Computed values

| compound | space group | system | theory | remark | mean atomic volume [A^3/atom] | measured |
|---|---|---|---|---|---|---|
| PtNi3Si4 | Pm | - | DFT (PBEsol) | - | 13 | - |
| trigonal Mg4Hg2Se3Te3 | P3m1 | - | PET-MAD-S 1.6 (machine-learned potential) | - | 31 | - |
| orthorhombic SiO2 | Fddd | - | DFT (PBEsol) | - | 14 | SiO2 (P3121): volume = 12.58 Å³/atom (diffraction) |
| hexagonal HfCs2PCl | P-6m2 | - | DFT (PBEsol) | - | 38 | - |
| tetragonal Al4Ba | I4/mmm | pressure: 2 GPa | PET-OMat-S (machine-learned potential) | - | 23 | - |
| rhombohedral Al2PSb | R3m | pressure: 2 GPa | DFT-LDA | - | 23 | - |
| monoclinic GeSi3C6 | Cm | +1% biaxial strain parallel to (001) | GFN1-xTB (tight binding) | doubtful: it relaxed to a cell whose proportions differ from the given one's by over 8% | 11 | - |
| rhombohedral AlGaO3 | R3m | -1.6% biaxial strain parallel to (11-20) | DFT (PBEsol) | - | 9 | - |
| Pb2NbTiO6 | R3m | - | DFT (r2SCAN) | - | 13 | - |
| GdZn3 | Pmmm | - | DFT (PBE) | not the ground state | 20 | - |
| monoclinic In3Sc2YN6 | C2 | - | PET-OMat-S (machine-learned potential) | - | 13 | - |
| orthorhombic Nb2HfSi6 | C222 | - | DFT (PBEsol) | - | 15 | - |
| cubic Re2MoTi | Fm-3m | - | SCAN | - | 15 | - |
| rock-salt InP | Fm-3m | - | DFT (r2SCAN) | - | 21 | InP (F-43m): volume = 25.03 Å³/atom (diffraction) |
| Sr4RhSbO8 | C2/m | +2.25% uniaxial strain along [010] | PET-MAD-S 1.6 (machine-learned potential) | - | 15 | - |
| tetragonal Nb5HfCN5 | P4mm | - | DFT (PBEsol) | - | 11 | - |
| cubic GaMn3 | Pm-3n | -0.5% strain applied along the [111] axis | DFT (PBEsol) | - | 11 | - |
| monoclinic SnCdO3 | C2/m | -1% biaxial strain parallel to (010) | MACE-MPA-0 (machine-learned potential) | - | 14 | - |
| orthorhombic Mg2PbSeTe2 | Imm2 | - | DFT (r2SCAN) | - | 35 | - |
| NaCl-type NaI | - | - | MACE-MPA-0 (machine-learned potential) | - | 35 | volume = 33.90 Å³/atom (diffraction) |
| Sc2YN3 | P-3m1 | -0.5% biaxial strain in the (0001) plane | PET-OMat-S (machine-learned potential) | - | 12 | - |
| zinc-blende CdTe | - | +0.75% biaxial strain parallel to (001) | PBEsol+D3 | - | 33 | unstrained CdTe (F-43m): volume = 34.01 Å³/atom (diffraction) |
| rhombohedral Ag3SCl | R3 | - | DFT (r2SCAN) | - | 22 | - |
| hcp La | P63/mmc | +0.8% biaxial strain in the (0001) plane | DFT (PBEsol) | - | 35 | unstrained La (Fm-3m): volume = 37.30 Å³/atom (diffraction) |
| MoSSe | P-3m1 | - | PBE+D3(BJ) | - | 18 | - |
| monoclinic AlSc3N4 | Pm | -3% biaxial strain parallel to (010) | SevenNet-l3i5 (machine-learned potential) | doubtful | 12 | - |
| NiInSn2 | P-6m2 | - | DFT (r2SCAN) | - | 22 | - |
| hcp Ni | P6_3/mmc | - | EAM (force field) | - | 11 | Ni (Fm-3m): volume = 10.94 Å³/atom (diffraction) |
| cubic HgF2 | - | - | LDA+U | - | 14 | volume = 14.17 Å³/atom (diffraction) |
| hexagonal AgBaAs | P6_3/mmc | - | TPSS | - | 28 | volume = 27.32 Å³/atom (diffraction) |
| tetragonal Cd2STe | P4/mmm | - | SevenNet-l3i5 (machine-learned potential) | - | 25 | - |
| rhombohedral TiSi4C5 | R3m | +2.4% biaxial strain parallel to (11-20) | MACE-MPA-0 (machine-learned potential) | - | 12 | - |